Q: What does vdW-DF3-opt2 give for L10 MnPt?
A: The volume is 14.3 Å³/atom.
In experiments on it, the volume is 14.66 Å³/atom (diffraction).

Q: What does r2SCAN-L give for orthorhombic Nd₂Te₃ (Pnma, No. 62)?
A: The lattice constant a is 12.339 Å, the lattice constant b is 4.432 Å and the lattice constant c is 12.080 Å.
Measurements on Nd2Te3 (Pnma) find a = 12.186, b = 4.387, c = 11.869 Å (153 K, diffraction, on the paper's own axes).

Q: What does r2SCAN+D4 give for brannerite-type MgV2O6 (C2/m)?
A: The calculated band gap is 2.96 eV.

Q: What does r2SCAN0 give for orthorhombic Cs₂CdSn₃Se₈ (P2₁2₁2₁, No. 19)?
A: The calculated least direct gap is 3.19 eV.
Experiment gives it a band gap of 2.16 eV (orthorhombic).

Task: estimate the RPBE result for cubic TlCl (Pm3̄m, No. 221).
Answer: electronic permittivity 4.39
In the lab, it shows an electronic permittivity of 5.1 (CsCl type, infrared reflectivity oscillator fit).

Task: estimate the PBEsol result for quartz-type GaAsO₄.
Answer: formation energy -1.53 eV/atom
Measurements on it find a formation enthalpy of -240.6 kcal/mol (298 K).

Q: What does LDA give for Pb2VO2(SeO3)2Cl (P21)?
A: The formation energy is -1.59 eV/atom.

Task: estimate the r2SCAN+rVV10 result for cubic Cs₂AgBiBr₆ (Fm3̄m, No. 225).
Answer: lattice constant a 11.236 Å
In experiments on it, a = 11.25 Å (cubic double perovskite, single crystal, 298 K).

Q: What does PBE give for cubic LiZnN (F4̄3m, No. 216)?
A: The volume is 9.9 Å³/atom.
In experiments on LiZnN (F-43m), the volume is 9.67 Å³/atom (diffraction).

Task: estimate the r2SCAN+rVV10 result for orthorhombic BaHgSe₂ (Pmc2₁, No. 26).
Answer: volume 31.0 Å³/atom
In experiments on it, the volume is 30.76 Å³/atom (153 K, diffraction).

Task: estimate the HSEsol result for tetragonal Tl₄CdI₆ (P4/mnc, No. 128).
Answer: calculated band gap 2.50 eV
In experiments on it, the band gap is 2.8 eV.

Task: estimate the r2SCAN0 result for tetragonal K₂ZnSn₂Se₆ (P4/ncc, No. 130).
Answer: calculated least direct gap 3.61 eV